First-principles data

Task: estimate the PBE result for the CuPt-ordered GaAs0.5Sb0.5 (11-20) surface (thickness t = 10.4 Å).
Answer: theoretical E_g 0.51 eV
In the lab, bulk GaAs0.5Sb0.5 (alloy, F-43m) shows a band gap of 0.81 eV.

Q: What does PBE give for the InAu (1 1 0) surface in P4/mmm, No. 123 (thickness t = 10.7 Å)?
A: The average DOS within approximately ±0.2 eV of the Fermi level is 0.329 states/eV per atom.

Task: estimate the PBEsol result for the Fe2RbAs2 (1 0 1) surface in I4/mmm, No. 139 (thickness t = 7.2 Å).
Answer: surface formation energy 0.97 J/m²

Task: estimate the PET-OMat-S+D3(BJ) (machine-learned potential) result for neutral antisite titanium on the hafnium sublattice in ordered Ti0.5Hf0.5O2 in Pmma, No. 51 (supercell size: 24 atoms, reference: pure elements).
Answer: E_f 1.10 eV

Q: What does PBE give for a (001)-oriented film of nickel monosilicide (~8 Å thick)?
A: The average DOS within approximately ±0.2 eV of the Fermi level is 0.435 states/eV per atom.

Task: estimate the PBEsol result for a neutral silicon monovacancy (site 1 of 2) in 6R-calcium disilicide (in the calcium-rich limit, using a cell of 24 atoms).
Answer: E_f 0.16 eV

Task: estimate the rSCAN result for AlBNP in Pmm2, No. 25.
Answer: average DOS within approximately ±0.4 eV of the Fermi level 0.157 states/eV per atom

Q: What does HSE06@PBE give for gallium fluoride in R-3c, No. 167?
A: The theoretical maximum gap around the Fermi energy is 7.006 eV and the theoretical energy gap between occupied and unoccupied states is 7.006 eV.
As measured, it has a band gap of 9.8 eV.

Q: What does vdW-DF-cx give for indium in I4/mmm, No. 139?
A: The average DOS within approximately ±0.2 eV of the Fermi level is 0.450 states/eV per atom and the avg. Fermi velocity v_F is 14.68 10⁵ m/s.

Task: estimate the PBE result for an oxygen-for-nitrogen substitution (site 2 of 2) in β-silicon nitride (1-in-16 replacement) (remark: doubtful).
Answer: net spin magnetic moment per cell 0.107 Bohr magnetons and maximum local spin moment 0.011 Bohr magnetons

Task: estimate the PBEsol result for the (11-20) surface of MgScGaO4 in R3m (6.6 Å film).
Answer: electron affinity χ 2.68 eV

Q: What does PW91 give for B2 AuMg?
A: The atomic volume is 18.0 A^3/atom.
Experimentally, AuMg (Pm-3m) has a volume of 17.48 Å³/atom (diffraction).

Q: What does LDA give for a (10-10) film of PtCrSb2 (about 7 Å thick, with Bi for the outermost Sb)?
A: The net magnetic moment μ is 0.76 μ_B/atom.

Q: What does PBE give for the SnSi5 (11-20) surface in P3m1, No. 156 (hydrogen-terminated film, 6.0 Å thick)?
A: The electron affinity χ is 3.37 eV.

Task: estimate the PBEsol result for KSrCO3F in P-6m2.
Answer: atomic volume 15.9 A^3/atom
Experiment gives KSrCO3F (P-6m2) a volume of 16.07 Å³/atom (293 K, diffraction).

Q: What does PBE give for alpha-cristobalite silica?
A: The atomic volume is 15.2 A^3/atom.
Measurements on it find a volume of 14.27 Å³/atom (diffraction).

Q: What does HSE06 give for SnTiGe4Si2O16 in Pmm2, No. 25 (remark: doubtful: it includes the strain energy of another functional's geometry)?
A: The ΔH_mix relative to SnGe2SiO8 (Pmmn) and TiGe2SiO8 (Pmmn) is 2.677 meV per atom.

Task: estimate the WC result for CoAl7 in P-6m2.
Answer: average DOS within approximately ±0.4 eV of the Fermi level 0.488 states/eV per atom, spin polarization near E_F -6.68 % and maximum local spin moment 0.437 Bohr magnetons

Q: What does rev-vdW-DF2 give for the (110) surface of zinc-blende BP in F-43m (11.2 Å film) (remark: doubtful: it includes the strain energy of another functional's geometry)?
A: The surface formation energy is 2.24 J/m².

Q: What does PBE give for the Al2Ru3Nb (0 1 0) surface in Cmmm, No. 65 (thickness t = 19.1 Å)?
A: The average DOS within approximately ±0.2 eV of the Fermi level is 0.440 states/eV per atom.

Q: What does PBE give for the CoMoTa2 (1 1 0) surface in Fm-3m, No. 225 (thickness t = 4.5 Å)?
A: The average nearest-neighbor distance is 2.525 Å, the distance between the top and bottom atomic planes of the slab is 2.188 Å and the shortest interatomic distance d_min is 2.501 Å.

Q: What does PBEsol give for N substituting for O (next to 1 Cd and 3 Mg) in MgCdZnO3 in P1 (1 in 12)?
A: The theoretical maximum gap around the Fermi energy is 0.418 eV and the theoretical energy gap between occupied and unoccupied states is 0.000 eV.

Q: What does PBE give for the ordered Hf0.5Zr0.5O2 (0 0 1) surface in P2_1/c, No. 14 (thickness t = 8.1 Å)?
A: The electron affinity χ is 2.97 eV.

Q: What does optB88-vdW give for PtCoGeSi in Pmc2_1, No. 26?
A: The average DOS within approximately ±0.2 eV of the Fermi level is 0.253 states/eV per atom.

Task: estimate the WC result for NbTa2Hf2C5 in Cm, No. 8.
Answer: average DOS within approximately ±0.4 eV of the Fermi level 0.276 states/eV per atom

Task: estimate the PBE result for neutral antisite silicon on the germanium sublattice (site 5 of 7) in ordered Ge0.7Si0.3 in R3m, No. 160 (30-atom supercell).
Answer: theoretical maximum gap around the Fermi energy 0.366 eV and theoretical energy gap between occupied and unoccupied states 0.366 eV

Q: What does PBEsol give for a (1 1 0) slab of tetrataenite (FeNi) (thickness t = 8.9 Å)?
A: The net magnetic moment μ is 1.69 μ_B/atom.

Q: What does PBE give for the ordered Ga0.25Al0.75 (0 1 0) surface in C2/m, No. 12 (thickness t = 8.8 Å)?
A: The work function Φ is 3.92 eV.

Task: estimate the LDA result for the (100) surface of La2Ni2In in P4/mbm (11.3 Å film).
Answer: average DOS within approximately ±0.2 eV of the Fermi level 0.787 states/eV per atom

Q: What does PBE+D3(BJ) give for ordered Hf0.75Zr0.25Se2 in C2/m, No. 12?
A: The atomic volume is 24.3 A^3/atom.

Q: What does PBEsol give for a neutral H interstitial in wurtzite GaN in P63mc (under +1% of biaxial strain in the (0001) plane, 36-atom cell, N-rich)?
A: The E_f is 2.68 eV.

Q: What does PBEsol give for tetragonal diplatinum silicide?
A: The cell length a is 3.930 Å and the unit-cell parameter c is 5.941 Å.
Measurements on it find a = 3.93, c = 5.91 Å (tetragonal).